Zn₃HgS₄ (space group Pm), Cl_S center (site 5 of 8), 1/16 substitution by PBEsol -> calculated largest energy gap near the Fermi level 1.008 eV, calculated HOMO-LUMO energy gap ΔEHL 0.000 eV
Ga₂PAs (space group Cm), Si_As center (site 2 of 2), 25% Si-doped by r2SCAN -> calculated largest energy gap near the Fermi level 0.999 eV, calculated HOMO-LUMO energy gap ΔEHL 0.000 eV [measured: undoped Ga2PAs (alloy, F-43m): band gap 2.0 eV (300 K)]
Sn₃Ba₂S₈ (space group C2/m), Se_S center (site 2 of 3), 1/16 substitution by GAM -> calculated largest energy gap near the Fermi level 1.037 eV, calculated HOMO-LUMO energy gap ΔEHL 1.037 eV
Ba2OsInO6 (space group Fm-3m) by HSEsol (remark: not the ground state) -> calculated largest energy gap near the Fermi level 2.151 eV, calculated HOMO-LUMO energy gap ΔEHL 2.151 eV, maximum spin magnetic moment on a single atom 1.661 μB